Calculated properties

When Co₄EuP₃ (P4/mmm) ((001)-plane biaxial strain: +2%, cell clamped out of plane) is calculated with HSE06, the total magnetic moment per atom is 0.85 Bohr magnetons per atom.

We ran HLE17 on RuPrBa₂O₆ (P4/mmm) (under uniaxial strain of +1.5% in the [100] direction) (remark: doubtful) and found that its total magnetic moment per atom is 0.42 Bohr magnetons per atom.

When SnCuU (P6₃/mmc) (+1% (0001) biaxial strain) is calculated with r²SCAN, the total magnetic moment per atom is 1.02 Bohr magnetons per atom.

When CrInO₂ (C2/m) (-0.75% (010) biaxial strain) is calculated with PBEsol, the total magnetic moment per atom is 0.00 Bohr magnetons per atom.

We ran LDA on MoK₂F₆ (P-3m1) and found that its total magnetic moment per atom is 0.22 Bohr magnetons per atom.

We ran v2-sregTM on CrMn2Al5 (I4/mmm) and found that its total magnetic moment per atom is 0.78 Bohr magnetons per atom.

When Co₄Sc₅Sb (P4/mmm) (AFM, alternating (110) planes) is calculated with PBEsol+SOC (remark: doubtful), the total magnetic moment per atom is 0.00 Bohr magnetons per atom.

When Sn₃Np (Pm-3m) (+4.5% (001) biaxial strain) is calculated with HISS, the total magnetic moment per atom is 0.00 Bohr magnetons per atom.

When Al₅Ir₂Co₂Rh (P4/mmm) is calculated with r²SCAN+SOC, the total magnetic moment per atom is 0.07 Bohr magnetons per atom.

When NiLi₂Br₅ (Cm) (-1.6% (010) biaxial strain) is calculated with HSE12, the total magnetic moment per atom is 0.00 Bohr magnetons per atom.

When Cu₂Cr (I4/mmm) (in the unit cell of CrAu₂) is calculated with PBEsol+SOC, the total magnetic moment per atom is 0.00 Bohr magnetons per atom.

We ran r²SCAN on RhVTa₅Sb (Pmm2) and found that its total magnetic moment per atom is 0.20 Bohr magnetons per atom.

When Ni₅Pr (P6/mmm) ((0001)-plane biaxial strain: +2.4%, cell clamped out of plane) is calculated with PBEsol+SOC (remark: doubtful), the total magnetic moment per atom is 0.04 Bohr magnetons per atom.

When CoMnB₂ (Pmc2₁) (under 6 GPa) is calculated with r²SCAN, the total magnetic moment per atom is 0.56 Bohr magnetons per atom. Experiment gives Co0.5Mn0.5B (alloy, Pnma) at ambient pressure a saturation moment per atom of 0.4245 μB (VSM).

When MnSe (P63/mmc) (spins up-up-down-down) is calculated with r²SCAN (remark: doubtful: it relaxed to a cell whose proportions differ from the given one's by over 8%), the total magnetic moment per atom is 0.00 Bohr magnetons per atom.

We ran PBEsol on Au₂Pt₉Cr (P4/mmm) (remark: doubtful) and found that its total magnetic moment per atom is 0.22 Bohr magnetons per atom.